Computed values

Within r2SCAN, BiAuO2 [C2/c] is found to have a total magnetic moment per atom of 0.00 μ_B/atom. Within r²SCAN+rVV10, KCa₃GaAl₂Ge₃O₁₄ [Cm] is found to have a total magnetic moment per atom of 0.00 μ_B/atom. RuIr₂O₆ [P4₂/mnm] was studied in r2SCAN, where its total magnetic moment per atom equals 0.03 μ_B/atom. MgAs₂Te₂Se₂ [Pnma] was studied in vdW-DF-cx, where its total magnetic moment per atom equals 0.00 μ_B/atom. Within r2SCAN, Co₃CuAl₄Si₂ [P3̄m1] is found to have a total magnetic moment per atom of 0.00 μ_B/atom. TlCdO₂ [P4/mmm] was studied in r2SCAN, where its total magnetic moment per atom equals 0.00 μ_B/atom. Within r2SCAN, D03-ordered Fe₃Co is found to have a total magnetic moment per atom of 2.43 μ_B/atom. Experiment gives Fe0.75Co0.25 (alloy, Im-3m) a saturation moment per atom of 2.45 μB (magnetization). Be₂ThB₂O₇ [Pmn2₁] was studied in r²SCAN+rVV10, where its total magnetic moment per atom equals 0.00 μ_B/atom. Within PBEsol, Fe₃Te [P4/nmm] (remark: the magnetic order is undecided) is found to have a total magnetic moment per atom of 0.00 μ_B/atom. Na2Pd3PtSe6 [P-3m1] was studied in r²SCAN+rVV10, where its total magnetic moment per atom equals 0.00 μ_B/atom. La₂RhCN₂ [Immm] was studied in r²SCAN+rVV10, where its total magnetic moment per atom equals 0.00 μ_B/atom. Within r2SCAN, Na₃As [P6₃/mmc] is found to have a total magnetic moment per atom of 0.00 μ_B/atom.